Q: What does PBEsol give for SrLa2ZrO6 (strontium lanthanum zirconium oxide) in R3, No. 146?
A: The calculated largest gap near E_F is 4.128 eV and the calculated highest occupied to lowest unoccupied eigenvalue gap is 4.128 eV.

Q: What does r2SCAN+D3(BJ) give for a 2D sheet of In2 Sb2 Se3 Te3 in C2/m, No. 12 (2 layers)?
A: The ionization potential (IP) is 5.41 eV.

Q: What does r2SCAN give for O12 Sc6 Te1 in R-3, No. 148?
A: The formation energy is -3.34 eV per atom.

Task: estimate the r2SCAN result for a (11-20)-oriented AlB2-type ScZn2 surface (8.6 Å film).
Answer: specific surface energy 1.67 J/m²

Task: estimate the HSE06 result for MnPt7Ge2 (manganese platinum germanide) in I4/mmm, No. 139.
Answer: net magnetic moment μ 0.47 Bohr magnetons per atom

Experimentally, Cu3Si (phase not stated) has a formation enthalpy of -13.6 kJ/mol.
Task: estimate the OFR2 result for Cu3Si (copper silicide) in Pm-3m, No. 221 (remark: doubtful: it includes the strain energy of another functional's geometry).
Answer: formation energy -0.04 eV per atom

Task: estimate the PBEsol result for Si substituting for As in Ga6N2P3As in P3m1 (1 in 4) (remark: doubtful: the moment doesn't fit the electron count, so bands are partly filled on this k-mesh).
Answer: total spin moment per cell 0.556 Bohr magnetons and max. atomic spin moment m_s 0.091 Bohr magnetons

Q: What does r2SCAN give for a neutral titanium vacancy (VTi) (site 1 of 2) in Ti5TaIr2 intermetallic in P-4m2, No. 115 (32-atom cell, from the pure elements)?
A: The E_f is 2.85 eV.

Task: estimate the BLYP result for a (0001)-oriented Sm-type Li surface (14.9 Å film).
Answer: density of states within about 0.2 eV of the Fermi energy 0.531 states/eV per atom

Task: estimate the r2SCAN-L result for Ca3Mg2Au3 intermetallic in P63/mcm, No. 193.
Answer: density of states within about 0.4 eV of the Fermi energy 0.544 states/eV per atom

Task: estimate the MACE-MPA-0+D3(BJ) (machine-learned potential) result for AlSnO3 in P-31m.
Answer: atomic volume 13.9 Å³/atom

Task: estimate the MACE-MPA-0 (machine-learned potential) result for a gallium-on-indium substitution (GaIn) (site 1 of 2) in Au13In3 intermetallic in P-6m2, No. 187 (1 in 6).
Answer: ΔE_sub 0.19 eV

Experimentally, In (I4/mmm) has a volume of 26.02 Å³/atom (diffraction).
Q: What does AM05 give for face-centered tetragonal In?
A: The atomic volume is 25.9 Å³/atom.

Q: What does PBEsol give for the (11-20) facet of MgLa2HfO6 (magnesium lanthanum hafnium oxide) in R-3, No. 148 (8.6 Å film)?
A: The calculated E_gap is 3.67 eV.

Task: estimate the HSE06 result for a neutral titanium antisite on the niobium site (TiNb) in C1 N4 Nb1 Ti4 in I4/mmm, No. 139 (50-atom cell, from the pure elements) (remark: doubtful: it includes the strain energy of another functional's geometry).
Answer: E_f -1.19 eV

Task: estimate the HSE06 result for a neutral indium vacancy (VIn) (site 3 of 5) in In5GaP6 (indium gallium phosphide) in Cm, No. 8 (36-atom cell).
Answer: calculated largest gap near E_F 1.249 eV and calculated highest occupied to lowest unoccupied eigenvalue gap 0.000 eV